rhombohedral Sc2O3 (R-3c), at a pressure of 4 GPa by GGA-PBEsol -> V/N 11.3 A^3/atom; vs experimental value: Sc2O3 (Ia-3) at ambient pressure: volume = 11.92 Å³/atom (diffraction)
Pt (Fm-3m) by DFT-LDA -> V/N 14.7 A^3/atom; vs experimental value: volume = 15.09 Å³/atom (diffraction)
monoclinic ordered Mg0.5Zn0.5S0.25Te0.75 (Pm) by GGA-PBE -> computed lowest direct band-gap energy E_dir 0.836 eV
A-La2O3, (0001) plane strained biaxially by +1.5% by PET-OMAD-S (machine-learned potential) (remark: doubtful: it relaxed to a cell whose proportions differ from the given one's by over 8%) -> V/N 16.1 A^3/atom; vs experimental value: unstrained La2O3 (Ia-3): volume = 18.62 Å³/atom (diffraction)
rhombohedral CdPbSSe (R3m), (11-20) plane strained biaxially by +1.5% by PBE0@PBE -> computed lowest direct band-gap energy E_dir 1.967 eV
Sr2MnTi2O7 (P-421m) by PBE+U -> a-axis length 8.502 Å, c lattice constant 5.463 Å
NbPF (Cmmm), -3.6% uniaxial strain along [010] by GGA-PBE -> computed electronic band gap 0.00 eV
rhombohedral ordered Ga1.5Al0.5O3 (R3), (0001) plane strained biaxially by +1.6% by GGA-PBEsol -> hole eff. mass (directional harmonic avg.) 1.671 m_e, strain energy 7.062 meV per atom, mean in-plane stress σ∥ (positive = tensile) 7.399 GPa
Ga3AlP2As2 (Amm2), -1.2% uniaxial strain along [010] by GGA-PBE -> a-axis length 3.977 Å, cell length b 7.854 Å, c lattice constant 11.30 Å, ρ 4.214 g/cm³, average nearest-neighbor distance 2.411 Å, shortest bond length from Al to its first coordination sphere 2.397 Å
Ba3CuVO6 (C2/c) by r²SCAN -> total magnetic moment per atom 0.18 μB per atom
tetragonal ordered RbCl0.5Br0.5 (P4/mmm) by GGA-PBE -> a-axis length 4.098 Å, c lattice constant 8.203 Å, ρ 3.450 g/cm³, average nearest-neighbor distance 3.531 Å, shortest bond length from Cl to its first coordination sphere 3.511 Å, distance from Cl to its farthest first-shell neighbor 3.511 Å
orthorhombic LaZrNO2 (Pmma) by r²SCAN -> V/N 14.4 A^3/atom
tetragonal Hf2ZrC3 (I4/mmm) by GGA-PBEsol -> V/N 12.4 A^3/atom
tetragonal Sr6CN2Se (P4/mmm), cell parameters taken from Sr6CN2Te by HSE -> computed lowest direct band-gap energy E_dir 0.391 eV
rhombohedral ScAl3O6 (R3), +3.6% uniaxial deformation along [0001] by GGA-PBEsol -> minimum optical phonon frequency ω_min at the Γ point (imaginary modes negative) 231.3 cm⁻¹
trigonal CSiO4 (P-3m1) by r²SCAN -> V/N 13.7 A^3/atom
YGaN2 (R-3m) by GGA-PBE -> minimum optical phonon frequency ω_min at the Γ point (imaginary modes negative) 79.06 cm⁻¹, mean electronic dielectric constant ε∞ 9.147, zero-frequency electronic refractive index (directional average) 3.025
alpha-quartz SiO2 (P3121) by GW (G0W0@PBE) -> computed electronic band gap 8.83 eV; vs experimental value: band gap = 9.0 eV (quartz, approximate)
tetragonal ordered Ta0.5Nb0.5Se4 (P422), (001) plane strained biaxially by -0.75% by GGA-PBE -> a-axis length 5.943 Å, c lattice constant 6.481 Å, ρ 6.570 g/cm³, average nearest-neighbor distance 2.585 Å, shortest bond length from Ta to its first coordination sphere 2.685 Å, distance from Ta to its farthest first-shell neighbor 2.685 Å
trigonal HfSiO4 (P-3m1) by PBE0 -> computed electronic band gap 6.00 eV; vs experimental value: HfSiO4 (amorphous): band gap = 6.0 eV
TiSiO4 (Cmmm), -0.75% biaxial strain in the (010) plane by PET-OMat-S (machine-learned potential) -> minimum optical phonon frequency ω_min at the Γ point (imaginary modes negative) 129.2 cm⁻¹
cubic CoSb2 (Pa-3) by GGA-PBEsol -> bulk modulus B 112 GPa
tetragonal B2PN (P-4m2) by HSE03 -> computed lowest direct band-gap energy E_dir 1.044 eV
GeIn3SbSe7 (P3m1) by rev-vdW-DF2 -> V/N 26.1 A^3/atom